CaCo2As2 (I4/mmm): theory against experiment

Lattice constant c: calculated: r2SCAN meta-GGA 10.1 Å; DFT (PBEsol) 10.1 Å; DFT (PBE) 10.27 Å | experiment: 10.273 Å (ThCr2Si2-type collapsed tetragonal, x-ray diffraction)
Plasma energy: calculated: r2SCAN meta-GGA 4.18 eV | experiment: 3.22 eV (single crystal, in the basal plane, 300 K, ab-plane reflectance)